Crystal  Symmetry  System  Functional  Remark  Total magnetic moment per atom [μ_B/atom]  experiment
NbMnFeAl  F-43m, no. 216  (110) surface plane, 4.2 Å film  GGA-PBEsol  -  0.7  -
NiRhF6  R-3, no. 148  -  r2SCAN+rVV10  -  0.4  -
Fe3Ni2  Pmna, no. 53  (001) surface plane, 11.3 Å film  r²SCAN  -  2.0  -
MnPd8  I4/mmm  (100) surface, 8.2 Å film  r²SCAN  -  0.8  -
Fe2Ir3Zn  P4/mmm, no. 123  -  HSE  -  1.4  -
MnPtSe2S2  P2/m, no. 10  -  HSE  not the ground state  0.5  -
CrNi5  P-62m, no. 189  (10-10) surface plane, 11.0 Å film  HSE  -  1.3  -
MnMoPtNi  Pmmm, no. 47  -  GGA-PBEsol  doubtful  0.3  -
Ni5Ge  Cmme, no. 67  -  HSEsol  -  0.5  -
Ti6Fe2CoIr3  I4mm, no. 107  -  r²SCAN  -  0.3  -
manganese(II) fluorosulfate  P-3, no. 147  -  r2SCAN+rVV10  -  0.5  -
YMnAu4  P4/mmm  (110) surface, 5.0 Å film  HSE  -  0.8  -
VPt2S4Te2  C2/m, no. 12  sheet, 1 layer  rVV10  doubtful  0.1  -
KSmS2  R-3m, no. 166  -  GGA-PBEsol  -  1.2  -
CrMn2Ni5  I4/mmm, no. 139  -  TM  doubtful  0.8  -
β-RbCrCl3  -  (100) surface plane, 6.0 Å film  GGA-PBEsol  not the ground state  0.8  -
Rb2IrClBr5  I4mm, no. 107  -  DFT-LDA  doubtful: the smearing may have much effect on the result  0.0  -
Cr2Rh3Zn  P4/mmm, no. 123  -  v2-sregTM  -  0.9  -
RhCo3Ni2  Pm, no. 6  -  GGA-PBEsol  doubtful: it relaxed to a cell whose proportions differ from the given one's by over 8%  1.2  -
UPtIn  P-62m, no. 189  (10-10) surface plane, 12.6 Å film  GGA-PBEsol  -  0.8  -
arsenopyrite-type FeAsSe  -  (110) surface plane, 11.8 Å film  r²SCAN  doubtful  0.3  -
Zr4N  -  (110) film, about 11 Å thick, with Ti for the outermost Zr  GGA-PBEsol  -  0.2  -
ScMnSi  P4/nmm, no. 129  -  DFT-LDA  -  0.7  -
Mn4FePt3  Pmmm, no. 47  -  r²SCAN  -  2.4  -
Rh2Co3Ni  P3m1, no. 156  (11-20) surface plane, 6.4 Å film  r²SCAN  -  1.4  -
Ni2MnIn  Fm-3m, no. 225  -  AM05  -  1.0  saturation moment per atom 1.028 μB (5 K, SQUID magnetometry)
TiMnTe8  P422, no. 89  -  GGA-PBEsol  -  0.2  -
rock salt uranium monoarsenide  -  (001) surface plane, 14.2 Å film  GGA-PBEsol  doubtful  1.2  -
PdRuF6  R-3  (10-10) surface, 5.8 Å film  GGA-PBEsol  -  0.2  -
TaCo6Al5  Cmmm, no. 65  (010) surface plane, 12.2 Å film  r²SCAN  -  0.3  -
ferrous niobate  C2/m, no. 12  (001) surface plane, 11.9 Å film  HISS  -  0.4  -
Co6PdNi  P3m1  (11-20) surface, 5.0 Å film  HSEsol  doubtful: the run may have ended in a false, metastable or unconverged electronic or spin state  1.6  -